{"compound": "triclinic copper tungstate", "expt.": "ordered moment 0.67 μB (triclinic cuproscheelite, for Cu)", "method": "BLYP", "remark": "doubtful: the run may have ended in a false, metastable or unconverged electronic or spin state", "density of states within about 0.4 eV of the Fermi level [states/eV per atom]": 0.441, "largest spin moment on one atom [μB]": 0.001}
{"compound": "Pd5Co", "space_group": "P-62m, #189", "system": "up-up-down spin configuration", "method": "DFT-LDA", "density of states within about 0.4 eV of the Fermi level [states/eV per atom]": 1.554, "spin polarisation near the Fermi level [%]": -14.75, "largest spin moment on one atom [μB]": 2.204, "energy relative to the parallel start [meV per Co atom]": 79.53}
{"compound": "Ba6Cu5O15", "space_group": "R32", "method": "r2SCAN meta-GGA", "density of states within about 0.4 eV of the Fermi level [states/eV per atom]": 0.426, "spin polarisation near the Fermi level [%]": 71.02, "largest spin moment on one atom [μB]": 0.799}
{"compound": "Ag2Au6CaSr3", "space_group": "F222, #22", "method": "r2SCAN meta-GGA", "density of states within about 0.4 eV of the Fermi level [states/eV per atom]": 0.337}
{"compound": "AlAu3", "space_group": "I4/mcm, #140", "method": "DFT (PBEsol)", "density of states within about 0.4 eV of the Fermi level [states/eV per atom]": 0.260}
{"compound": "Sr4Cr3O10", "space_group": "I4/mmm", "system": "+1.6% biaxial strain in the (001) plane", "method": "r2SCAN meta-GGA", "remark": "not the ground state", "density of states within about 0.4 eV of the Fermi level [states/eV per atom]": 0.424, "spin polarisation near the Fermi level [%]": 99.87, "largest spin moment on one atom [μB]": 2.095, "energy relative to the unstrained cell [meV/atom]": 0.452, "mean in-plane stress, positive in tension [GPa]": 2.996}
{"compound": "SnCu2Te3", "space_group": "Cc, #9", "system": "-2% [001] uniaxial strain", "method": "r2SCAN meta-GGA", "density of states within about 0.4 eV of the Fermi level [states/eV per atom]": 0.183, "energy relative to the unstrained cell [meV/atom]": 2.332, "uniaxial stress, positive in tension [GPa]": -1.225}
{"compound": "Sb2Ir2O7", "space_group": "Fd-3m", "method": "WC", "density of states within about 0.4 eV of the Fermi level [states/eV per atom]": 0.341}
{"compound": "Ni7PtCoFe3", "space_group": "Pmmm, #47", "system": "-1% (001) biaxial strain", "method": "HSE12s", "density of states within about 0.4 eV of the Fermi level [states/eV per atom]": 0.237, "spin polarisation near the Fermi level [%]": -28.08, "largest spin moment on one atom [μB]": 3.566}
{"compound": "WNiSe4", "space_group": "P2/c, #13", "system": "-1.5% [100] uniaxial strain", "method": "HISS", "density of states within about 0.4 eV of the Fermi level [states/eV per atom]": 0.464}
{"compound": "Ti2ZrMoTe8", "space_group": "P2/m", "method": "r²SCAN+rVV10", "density of states within about 0.4 eV of the Fermi level [states/eV per atom]": 0.394, "spin polarisation near the Fermi level [%]": 19.03, "largest spin moment on one atom [μB]": 1.940}
{"compound": "CoNi2Ag3Sn6", "space_group": "Pm", "system": "on the lattice of CoNi2Ag3Al6", "method": "HSE06 hybrid DFT", "density of states within about 0.4 eV of the Fermi level [states/eV per atom]": 0.325}
{"compound": "In2Pt12ZrHf", "space_group": "I4/mmm, #139", "system": "+4.5% (110) biaxial strain", "method": "r²SCAN+D3(BJ)-ATM", "density of states within about 0.4 eV of the Fermi level [states/eV per atom]": 0.444, "energy relative to the unstrained cell [meV/atom]": 45.40, "mean in-plane stress, positive in tension [GPa]": 9.383}
{"compound": "Ca3Fe2PbO9", "space_group": "P-3m1", "system": "on the lattice of Ba3Fe2PbO9", "method": "DFT (PBEsol)", "density of states within about 0.4 eV of the Fermi level [states/eV per atom]": 0.275, "spin polarisation near the Fermi level [%]": -32.95, "largest spin moment on one atom [μB]": 2.463}
{"compound": "GeS2 (germanium disulfide)", "space_group": "Pa-3, #205", "method": "r²SCAN-L", "density of states within about 0.4 eV of the Fermi level [states/eV per atom]": 0.356}
{"compound": "VSi2C3", "space_group": "Cm, #8", "method": "optB86b-vdW", "density of states within about 0.4 eV of the Fermi level [states/eV per atom]": 0.413, "spin polarisation near the Fermi level [%]": 42.50, "largest spin moment on one atom [μB]": 0.866}